First-principles data

crystal	space group	method	result	experimental value
AlInAgZr	Pmmm	DFT-PBEsol	Poisson's ratio (Voigt–Reuss–Hill average) 0.275; isotropic aggregate VP 4.952 km s⁻¹; shear sound speed (polycrystalline) 2.757 km s⁻¹; θD^el 344.1 K	-
LiCuPt2	Fm-3m	LDA (VWN)	electronic density of states near the Fermi level (within about 0.2 eV) 0.754 states/eV per atom; mean carrier speed at the Fermi energy 3.716 10⁵ m/s	-
VN2S6	R3	rVV10	atomic volume 18 Å³ per atom	-
δ-YH2	Fm-3m	hybrid DFT (HSE06)	atomic volume 12 Å³ per atom	volume 12.02 Å³/atom (diffraction)